DFT results

Formula & Space group & System & Method & Remark & Result & expt. \\
\hline
Fe5Al3 & Cmmm & -0.75% uniaxial strain along [001] & HSE06 & doubtful: the cells may be in different spin or electronic states, so their differences needn't come from the stated change & near-Fermi-level density of states (DOS, window half-width ≈ 0.2 eV) 0.302 states/eV per atom; spin polarisation near the Fermi level -9.90 %; maximum spin magnetic moment on a single atom 2.930 Bohr magnetons & - \\
NiCuO$_2$ & I4$_1$22 & (100)-plane biaxial strain: +3% & HISS & - & near-Fermi-level density of states (DOS, window half-width ≈ 0.2 eV) 0.304 states/eV per atom; strain energy 11.44 meV atom⁻¹; mean in-plane stress σ$_∥$ (positive = tensile) 6.400 GPa & - \\
Cd$_2$AgSc & Fm$\bar{3}$m & - & HSE06 & - & near-Fermi-level density of states (DOS, window half-width ≈ 0.2 eV) 0.343 states/eV per atom; average band velocity magnitude at E$_F$ 7.144 10⁵ m/s & - \\
Co$_3$SiTe$_4$ & I$\bar{4}$2m & - & TM & - & near-Fermi-level density of states (DOS, window half-width ≈ 0.2 eV) 1.083 states/eV per atom & - \\
Co$_3$RhSc$_4$ & P4/mmm & - & WC & - & near-Fermi-level density of states (DOS, window half-width ≈ 0.2 eV) 0.487 states/eV per atom & - \\
PdSn4 & Ccce & +3% biaxial strain in the (001) plane & PBEsol & doubtful & near-Fermi-level density of states (DOS, window half-width ≈ 0.2 eV) 0.361 states/eV per atom; strain energy 10.05 meV atom⁻¹ & - \\
ZnAu$_3$ & Immm & - & optB86b-vdW & - & near-Fermi-level density of states (DOS, window half-width ≈ 0.2 eV) 0.269 states/eV per atom; average band velocity magnitude at E$_F$ 10.80 10⁵ m/s & - \\
Ga$_4$Ba$_3$Ge$_2$ & C2/m & (001)-plane biaxial strain: +0.75% & r2SCAN & - & near-Fermi-level density of states (DOS, window half-width ≈ 0.2 eV) 0.386 states/eV per atom; strain energy 0.841 meV atom⁻¹; mean in-plane stress σ$_∥$ (positive = tensile) 0.739 GPa & - \\
MoTiSSe3 & Pm & on the lattice of HfTiSSe3 & r2SCAN+rVV10 & - & near-Fermi-level density of states (DOS, window half-width ≈ 0.2 eV) 0.420 states/eV per atom; spin polarisation near the Fermi level 94.61 %; maximum spin magnetic moment on a single atom 1.764 Bohr magnetons & - \\
RhSi$_2$ & Fm$\bar{3}$m & in the RhGe$_2$ lattice & HSE06 & - & near-Fermi-level density of states (DOS, window half-width ≈ 0.2 eV) 0.290 states/eV per atom; average band velocity magnitude at E$_F$ 9.807 10⁵ m/s & - \\
Al$_2$Fe$_5$Cr & I4/mmm & ε_[001] = +1.2%, uniaxial & MS1 & - & near-Fermi-level density of states (DOS, window half-width ≈ 0.2 eV) 0.448 states/eV per atom; spin polarisation near the Fermi level 76.13 %; maximum spin magnetic moment on a single atom 2.621 Bohr magnetons & - \\
Sn$_3$Sb & I$\bar{4}$2d & - & r2SCAN+rVV10 & - & near-Fermi-level density of states (DOS, window half-width ≈ 0.2 eV) 0.447 states/eV per atom & - \\
InBiS2 & C2/m & - & TPSS & - & near-Fermi-level density of states (DOS, window half-width ≈ 0.2 eV) 0.147 states/eV per atom & - \\
In$_2$RhCa & Cmcm & - & vdW-DF & - & near-Fermi-level density of states (DOS, window half-width ≈ 0.2 eV) 0.523 states/eV per atom & - \\
InFe$_2$Hf & P4/mmm & - & HSE06 & - & near-Fermi-level density of states (DOS, window half-width ≈ 0.2 eV) 0.382 states/eV per atom; spin polarisation near the Fermi level 12.45 %; maximum spin magnetic moment on a single atom 2.414 Bohr magnetons & - \\
TaTi2S2Se4 & Cm & -1.5% biaxial strain in the (001) plane & r2SCAN+D3(BJ) & - & near-Fermi-level density of states (DOS, window half-width ≈ 0.2 eV) 0.398 states/eV per atom; strain energy 5.031 meV atom⁻¹; mean in-plane stress σ$_∥$ (positive = tensile) -2.523 GPa & - \\
HfNb2MoC4 & C2/m & -1.5% uniaxial strain along [001] & HSE06 & - & near-Fermi-level density of states (DOS, window half-width ≈ 0.2 eV) 0.313 states/eV per atom & - \\
Hf$_2$Ge & I4/mcm & (110)-plane biaxial strain: +1.6% & PBEsol & doubtful & near-Fermi-level density of states (DOS, window half-width ≈ 0.2 eV) 0.416 states/eV per atom & - \\
MoSi & P2$_1$3 & - & PBEsol & - & near-Fermi-level density of states (DOS, window half-width ≈ 0.2 eV) 0.673 states/eV per atom; Hill-averaged shear modulus G$_H$ 124.1 GPa; polycrystalline Young's modulus (Hill) 315.2 GPa; elastic constant C$_{11}$ 400.0 GPa; elastic constant C$_{12}$ 142.8 GPa; elastic constant C$_{44}$ 121.2 GPa & - \\
titanium & P6/mmm & - & PBEsol & - & near-Fermi-level density of states (DOS, window half-width ≈ 0.2 eV) 0.997 states/eV per atom; average band velocity magnitude at E$_F$ 2.281 10⁵ m/s; Hill-averaged shear modulus G$_H$ 64.36 GPa; polycrystalline Young's modulus (Hill) 164.2 GPa; elastic constant C$_{11}$ 208.6 GPa; elastic constant C$_{12}$ 90.25 GPa & shear modulus = 60 GPa (polycrystal, resonant ultrasound), Young's modulus = 152 GPa (polycrystal, resonant ultrasound), C11 = 178.9 GPa (300 K, measured polycrystal stiffness), C12 = 90.2 GPa (300 K, measured polycrystal stiffness) \\
Al$_2$Hg$_2$FeMn$_3$ & Fmmm & in the Mn$_3$FeZn$_2$Al$_2$ lattice & AM05 & - & near-Fermi-level density of states (DOS, window half-width ≈ 0.2 eV) 0.578 states/eV per atom; spin polarisation near the Fermi level -52.55 %; maximum spin magnetic moment on a single atom 2.449 Bohr magnetons & - \\
Zn$_4$Pt$_5$Ni & P4/mmm & - & PBEsol & - & near-Fermi-level density of states (DOS, window half-width ≈ 0.2 eV) 0.568 states/eV per atom; spin polarisation near the Fermi level -43.29 %; maximum spin magnetic moment on a single atom 0.688 Bohr magnetons; magnetocrystalline anisotropy energy E$_{MCA}$ (positive favors an easy axis) -0.053 meV atom⁻¹; uniaxial magnetocrystalline anisotropy constant K$_u$ (positive for easy axis) -0.622 MJ/m³; μ$_{orb}$ of the most magnetic element 0.044 Bohr magnetons & - \\
PdTi$_5$ & P4/mmm & ε_[001] = -0.8%, uniaxial & r2SCAN & - & near-Fermi-level density of states (DOS, window half-width ≈ 0.2 eV) 1.180 states/eV per atom; strain energy 0.413 meV atom⁻¹; uniaxial stress (tension positive) -0.552 GPa & - \\
monteponite (cadmium(II) oxide) & - & - & optB86b-vdW & - & near-Fermi-level density of states (DOS, window half-width ≈ 0.2 eV) 0.255 states/eV per atom; average band velocity magnitude at E$_F$ 2.187 10⁵ m/s & - \\